At the r²SCAN level, Gd4Nb4PO15 (space group P1) shows a maximum atom-resolved spin moment of 6.784 μ_B. According to SOGGA, WRuCu2Al6 (space group Amm2) has a N(E) within ~0.2 eV of EF of 0.459 states/eV per atom. According to r²SCAN, a (110) slab of MnPd3Ga2 (space group P4/mmm) (6.6-Å-thick slab) has a surface energy of 1.00 J/m². According to r2SCAN+rVV10, the (100) surface of rammelsbergite (NiAs2) (space group Pnnm) (7.1 Å film) has a WF of 4.98 eV. At the r²SCAN level, Rb2PbTe2 (space group Ibam) shows a computed max. energy gap near EF of 1.745 eV and a computed ε(lowest unoccupied) − ε(highest occupied) of 1.745 eV. According to SevenNet-l3i5 (machine-learned potential), Hf3N (space group P6322) has an E_f of -1.01 eV per atom. According to PBEsol, a (001) slab of CrCo2 (space group Cmcm) (5.9-Å-thick slab) (remark: doubtful) has a surface energy of 3.11 J/m². At the r²SCAN level, a neutral Zr antisite on the Ru site in Zr2RuGe2 (space group P4/mbm) (30-atom simulation cell) shows a N(E) within ~0.4 eV of EF of 0.488 states/eV per atom. According to r²SCAN, Ba2Ru3O10 (space group C2/m) has an E_f of -1.68 eV per atom. According to HSE06, Y2S2Te (space group Immm) has a lattice parameter a of 4.190 Å, a b-axis lattice constant of 5.341 Å, a lattice parameter c of 13.49 Å, a volumetric mass density of 4.066 g/cm^3, an average nearest-neighbor distance ⟨dNN⟩ of 2.790 Å and an average distance from S to its 4 nearest neighbors of 2.722 Å. According to PBEsol+D3(BJ), a (11-20) slab of SrGe2 (space group R-3m) (8.2-Å-thick slab) has an electron affinity χ of 2.95 eV. According to PET-OMAD-S (machine-learned potential), Pb substituting for Sb in Zr6VSb2 (space group P31m) (1 in 6) has a substitution energy of 1.33 eV. At the GW (G0W0 from r2SCAN) level, a Te substitutional on In (site 1 of 2) in monoclinic InVO4 (space group C2/m) (with 12.5% tellurium) shows a computed ε(lowest unoccupied) − ε(highest occupied) of 2.010 eV. According to r²SCAN, a (100) slab of Ag2HgSI2 (space group Cmc21) (13.6-Å-thick slab) has a surface energy of 0.16 J/m². At the r²SCAN level, a (11-20) slab of Mg3Y4Bi (space group R-3m) (13.3-Å-thick slab) shows a surface energy of 0.90 J/m². According to HSE12s, a neutral vacant Cl site in KVCl6 (space group F-43m) (32-atom simulation cell) has a net spin magnetization integrated over the cell of 1 μ_B and a maximum atom-resolved spin moment of 1.075 μ_B. At the HSE06 level, Rb2AcOsO6 (space group Fm-3m) shows a N(E) within ~0.2 eV of EF of 0.427 states/eV per atom. At the PBEsol level, TiV5Sn2O2 (space group Amm2) shows an E_f of -0.85 eV per atom. At the HSE06 level, a (10-10) slab of Sc3Rh2PdGa3 (space group P-62m) (18.6-Å-thick slab) (remark: doubtful: it includes the strain energy of another functional's geometry) shows a surface energy of 1.77 J/m². At the HSE06 level, a Se substitutional on Sb (site 2 of 8) in Ga5Al3Sb8 (space group Cm) (substituted fraction x = 1/24) shows a computed max. energy gap near EF of 0.364 eV and a computed ε(lowest unoccupied) − ε(highest occupied) of 0.000 eV. According to HSE06, a Cl substitutional on Te (site 3 of 8) in Cd7ZnTe8 (space group P3m1) (substituted fraction x = 1/24) (remark: doubtful: it includes the strain energy of another functional's geometry) has a substitution energy of 0.78 eV. At the r²SCAN level, Fe4Ir7Ni (space group P-3m1) shows a lattice parameter a of 2.694 Å and a lattice parameter c of 25.60 Å. According to MS-PBEl, a Ru substitutional on Rh in PdRh2Se4 (space group Fd-3m) (with 12.5% ruthenium) has a N(E) within ~0.4 eV of EF of 0.533 states/eV per atom. According to DD-RSH-CAM, a H substitutional on O (5-fold site) in high-temperature hexagonal BaAl2O4 (substituted fraction x = 1/24) has a computed max. energy gap near EF of 5.189 eV, a computed ε(lowest unoccupied) − ε(highest occupied) of 2.057 eV, a net spin magnetization integrated over the cell of 1 μ_B and a maximum atom-resolved spin moment of 0.027 μ_B. In the lab, BaAl2O4 (P63) shows an optical gap of 6.5 eV (roughly, at 10 K, by ultraviolet excitation spectroscopy, on a powder). At the SevenNet-l3i5 (machine-learned potential) level, a neutral La antisite on the Ir site in LaIrZn (space group Pnma) (24-atom supercell, elemental reference states) shows an E_form of 2.55 eV. At the HSE06 level, a neutral Y antisite on the Mg site in MgY3Pd4 (space group P4/mmm) (32-atom supercell, elemental reference states) (remark: doubtful: it includes the strain energy of another functional's geometry) shows an E_form of -0.41 eV. According to HSE06, a neutral vacant In site (6-fold site) in a sheet of In3Se4 (28-atom simulation cell) (remark: doubtful) has a WF of 5.71 eV. At the MACE-MPA-0 (machine-learned potential) level, a neutral native Mg interstitial in Mg7Sc (space group Fm-3m) (scandium-rich, 64 atoms/cell) shows an E_form of 1.59 eV. According to HSE06, the (110) surface of BaLa2Zn3 (space group P4/mmm) (8.0 Å film) has a computed band gap of 0.00 eV. At the LDA level, a Pb substitutional on Cu in CuInGe2O6 (space group R3) (substituted fraction x = 1/4) shows a N(E) within ~0.4 eV of EF of 0.106 states/eV per atom. According to LDA, a neutral Ge antisite on the Al site (next to 11 Al and 1 Ge) in Al8Ge (space group I4/mmm) (germanium-rich, 27 atoms/cell) (remark: doubtful: it includes the strain energy of another functional's geometry) has an E_form of 0.34 eV. At the r²SCAN level, a Se substitutional on Sn in cubic BaSnO3 (space group Pm-3m) (substituted fraction x = 1/8) shows a lattice parameter a of 4.138 Å, an average bond length at the dopant site (6 nearest neighbors) of 2.057 Å and a volume change per atom of 0.492 %.